DFT results

crystal, space group, system, functional, remark, volume [Å³/atom], measured
A15 Mo₃Ga, "Pm-3n, #223", -, DFT-PBEsol, -, 15, "volume = 15.06 Å³/atom (65 K, diffraction)"
HfTaNbSi6, P2, -, DFT-PBEsol, -, 15, -
tantalum niobium vanadium nitride (TaNbVN₃), "P3m1, #156", +2.4% biaxial strain in the (0001) plane, DFT-PBE, -, 11, -
MnP-type NiSi, Pnma, -, DFT (LDA), -, 11, volume = 12.10 Å³/atom (diffraction)
tetragonal scheelite KO₄I, -, -, SevenNet-0 (machine-learned potential), -, 19, volume = 17.49 Å³/atom (diffraction)
tantalum tungsten carbide (Ta₂WC₃), "C2/m, #12", -, DFT-PBEsol, -, 11, -
MoSiC₂, "P-4m2, #115", +3% biaxial strain in the (001) plane, DFT-PBE, -, 12, -
ordered In₀.₅Ga₀.₅N, "P3m1, #156", -, MACE-MPA-0 (machine-learned potential), -, 14, -
Cd5SSe2Te2, Imm2, -, Stillinger-Weber (force field), -, 29, -
AlBN2, P3m1, -3.6% biaxial strain in the (0001) plane, SevenNet-l3i5 (machine-learned potential), -, 8, -
intermetallic CoPd, "P-6m2, #187", -, PBE+D2, -, 13, -
Ge₂Si, "P3m1, #156", +2% uniaxial strain along [11-20], DFT-PBEsol, -, 22, -
zinc-blende ZnS, "F-43m, #216", -, DFT-PBEsol, -, 19, volume = 19.09 Å³/atom (diffraction)
HfSc, Cmmm, -, PBE+rVV10L, -, 23, -
Au3Cu3Sn2, Pmm2, -, MACE-MPA-0 (machine-learned potential), doubtful: it relaxed to a cell whose proportions differ from the given one's by over 8%, 18, -
LiNiSeTe, R3m, at 12 GPa, PET-OMat-S (machine-learned potential), -, 16, -